Simulation summary

Within PBE, Ta4NbWCN5 (space group Pm) is found to have a density of 12.98 g/cm³, a mean distance to the nearest neighbour of 2.078 Å, a lattice constant a of 5.212 Å, a lattice constant b of 2.913 Å, a lattice constant c of 9.123 Å and a β of the conventional cell of 90.01 °. Within PBEsol, the (010) surface of SnGeSeTe (space group Cm, No. 8) (6.3-Å-thick slab) is found to have a mean distance to the nearest neighbour of 2.646 Å, a distance between the film's outermost nuclei of 4.378 Å and a shortest distance between two atoms of 2.560 Å. The (010) surface of Fe₂SiP (space group Pmc2₁, No. 26) (17.7-Å-thick slab) was studied in PBEsol (remark: doubtful), where its density of states within about 0.2 eV of the Fermi level equals 1.016 states/eV per atom. The (010) surface of Zr2SiGe (space group Pmn21) (7.0 Å film) was studied in PBEsol, where its mean distance to the nearest neighbour equals 2.589 Å, its distance between the film's outermost nuclei equals 5.278 Å and its shortest distance between two atoms equals 2.512 Å. Within PBE0@PBE, ordered Sn₀.₅Ge₀.₅O₂ (space group I4̄m2, No. 119) is found to have a calculated widest gap near the Fermi level of 3.402 eV and a calculated gap between filled and empty levels of 3.402 eV. Within HSE06@PBE, CdZnSeTe (space group P3m1, No. 156) is found to have a calculated smallest direct gap of 1.571 eV. The (112̄0) surface of Li₂Zn₂PAs (space group R3m, No. 160) (6.2-Å-thick slab) was studied in PBE, where its electron affinity equals 3.47 eV. A (0001) film of Li3Bi (about 8 Å thick, with K for the outermost Li) was studied in PBEsol+D3(BJ), where its density of states within about 0.2 eV of the Fermi level equals 0.206 states/eV per atom. The (112̄0) surface of CGeSi₆ (space group P3m1, No. 156) (3.7-Å-thick slab) was studied in PBE, where its electron affinity equals 4.38 eV. A sheet of FeS (space group P4/nmm) (2 layers) was studied in PBE+D3(BJ) (remark: doubtful), where its calculated band gap equals 0.00 eV. In experiments on FeS (P-62c), the band gap is 0.1 eV (p-type). ZrSn₃S₈ (space group C2/m, No. 12) was studied in LDA (remark: doubtful: it includes the strain energy of another functional's geometry), where its energy of formation equals -0.77 eV per atom. Within LDA, the (001) surface of ordered Hf₀.₂₅Zr₀.₇₅O₂ (space group Immm, No. 71) (10.4-Å-thick slab) is found to have a calculated smallest direct gap of 2.638 eV. The (110) surface of rhenium ditelluride (space group Pa3̄, No. 205) (6.9-Å-thick slab) was studied in PET-MAD-S 1.6 (machine-learned potential), where its surface energy equals 1.22 J/m². In₂Al₅AsSb₄P₂ (space group Cm, No. 8) was studied in PBEsol, where its density equals 4.383 g/cm³, its mean distance to the nearest neighbour equals 2.523 Å, its lattice constant a equals 18.39 Å, its lattice constant b equals 4.228 Å, its lattice constant c equals 10.38 Å and its β of the conventional cell equals 111.9 °. Within PBEsol, the (101̄0) surface of C14 Laves phase NbFe₂ (space group P6₃/mmc, No. 194) (8.1-Å-thick slab) is found to have a net moment of 0.78 μB per atom. A (110) thin film of boron nitride (thickness t ≈ 9 Å) was studied in HSE06@PBE, where its electron affinity equals 3.81 eV. The (112̄0) surface of CuPt-ordered Ga₀.₅Al₀.₅As (space group R3m, No. 160) (12.1-Å-thick slab) was studied in HSE06@PBE, where its calculated band gap equals 1.55 eV. Within HSEsol, the (110) surface of TaP (space group I41md) (8.3 Å film) (remark: doubtful: the step to a band edge, which was taken from another method's bands, may not hold here) is found to have a calculated band gap of 0.29 eV. Measurements on bulk TaP (I41md) find a band gap of 0 eV (metallic, no gap). Ca at the Cs position (CaCs) in cesium cadmium fluoride (space group R3̄m, No. 166) ((111) biaxial strain ε∥ = +3% (ordered-cell indexing), 1 of 8 sublattice sites) was studied in PBE, where its mean distance from the doped site to its 12 nearest neighbours equals 2.998 Å and its change in volume per atom equals -1.569 %. Within r2SCAN, a neutral Al vacancy in InAlAsSb (space group R3m) (28-atom cell) is found to have a density of states within about 0.4 eV of the Fermi level of 0.361 states/eV per atom. The (112̄0) surface of CaCd₂P₂ (space group P3̄m1, No. 164) (6.4-Å-thick slab) was studied in PBEsol, where its electron affinity equals 4.05 eV. Within r2SCAN, alpha-bismuth ferrite (remark: not the ground state) is found to have a largest spin moment on one atom of 3.863 μB. Experimentally, BiFeO3 (R3c) has an ordered moment of 4.11 μB (rhombohedrally distorted perovskite, single crystal, for Fe). Within PBE, Ta₂TiC₃ (space group Immm, No. 71) is found to have an energy of formation of -0.79 eV per atom. Si at the Bi position (SiBi) in rhombohedral Ba₂BiTaO₆ (1-in-4 replacement) was studied in PBE (remark: doubtful), where its net spin moment of the cell equals 1 μB and its largest spin moment on one atom equals 0.267 μB.